DFT results

As measured, NaAsSe2 (Pbca) has a = 5.83, b = 24.27, c = 11.82 Å (diffraction, on the paper's own axes). r²SCANh gives NaAsSe2 (Pbca) a unit cell dimension a of 5.866 Å, a lattice parameter b of 24.452 Å and a c of 11.976 Å.
As measured, GaP (F-43m) has a bulk modulus of 87.4 GPa (zincblende, EXAFS). PBE0 gives gallium(III) phosphide a bulk modulus B of 89 GPa.
In experiments on KYbSiS4 (P21), a = 6.316, b = 6.557, c = 8.571 Å (single crystal, 298 K, single-crystal X-ray diffraction, on the paper's own axes). SCAN predicts that KYbSiS4 (P21) has a unit cell dimension a of 6.364 Å, a lattice parameter b of 6.576 Å, a c of 8.477 Å and an interaxial angle β of 107.32 deg.
r²SCAN+D3 gives H2Mg7O16Si4 (C2, no. 5) an E_form of -2.89 eV atom⁻¹.
revPBE predicts that gadolinium ferrite perovskite has a G_iso of 65.8 GPa, an isotropic modulus of elasticity E of 173 GPa, a ν (polycrystalline) of 0.314, a stiffness matrix element C11 of 240 GPa, a stiffness matrix element C12 of 126 GPa and a stiffness matrix element C13 of 113 GPa.
Experimentally, ZnTe (F-43m) has a band gap of 2.2 eV (cubic, 298 K). r²SCAN with spin-orbit coupling, by independent particles and with the shift to HSE06's gap, where absorption reaches 1 per μm gives zinc telluride (at the r2SCAN+rVV10 geometry) a calculated Eg,opt of 2.12 eV.
Measurements on SrIn2O4 (Pnma) find a volume of 13.10 Å³/atom (diffraction). DFT (r2SCAN) gives strontium indium oxide (Pnma, no. 62) an atomic volume of 13.3 Å³/atom.
Experimentally, LiF (Fm-3m) has a band gap of 13.6 eV (direct). revPBE+D3 predicts that lithium fluoride has a calculated smallest direct band-gap energy Eg,dir of 9.45 eV.
Measurements on PtS2 (P-3m1) find a band gap of 0.95 eV (layer-type structure). B3LYP predicts that 1T-PtS2 (P-3m1) (remark: it relaxed far from the starting structure) has a calculated VBM–CBM gap of 2.93 eV.
As measured, Cr2O3 (R-3c) has a = 4.954, c = 13.584 Å (eskolaite, α-Al2O3 type, 299 K, X-ray diffraction). SCAN predicts that Cr2O3 (R-3c) has a unit cell dimension a of 4.940 Å and a c of 13.625 Å.
PBE+D3 predicts that potassium hexaboride (Pm-3m, no. 221) has a calculated VBM–CBM gap of 0.00 eV.
Experimentally, Pd3Sn (Pm-3m) has a volume of 15.61 Å³/atom (diffraction). AM05 predicts that L12 Pd3Sn (Pm-3m, no. 221) has an atomic volume of 15.6 Å³/atom.